DFT results

We ran HSE03 on Si incorporated on the As sublattice (site 3 of 3) in a sheet of ordered GeAs0.5P0.5 (Si doping level: 11.1%) and found that its calculated largest energy gap near the Fermi level is 0.927 eV, its calculated highest occupied to lowest unoccupied eigenvalue gap is 0.902 eV, its total spin moment per cell is 1 Bohr magnetons and its largest single-site spin moment (m_max) is 0.229 Bohr magnetons.
Experimentally, undoped CaS (Fm-3m) has a band gap of 4.4 eV. We ran GGA-PBEsol on a neutral S vacancy in oldhamite (CaS) (32 atoms/cell) and found that its calculated largest energy gap near the Fermi level is 2.112 eV and its calculated highest occupied to lowest unoccupied eigenvalue gap is 0.114 eV.
In the lab, undoped BaZrO3 (cubic perovskite, Pm-3m) shows a band gap of 4.8 eV (powder, UV-visible spectroscopy). When a neutral O vacancy (site 1 of 2) in tetragonal BaZrO3 in I4/mcm (30 atoms/cell) is calculated with GGA-PBE, the calculated largest energy gap near the Fermi level is 2.283 eV and the calculated highest occupied to lowest unoccupied eigenvalue gap is 0.000 eV.
We ran GGA-PBE on I incorporated on the Se sublattice in rhombohedral ordered CdSe0.5Te0.5 in R3m (site fraction 1/7) and found that its calculated largest energy gap near the Fermi level is 0.231 eV and its calculated highest occupied to lowest unoccupied eigenvalue gap is 0.000 eV.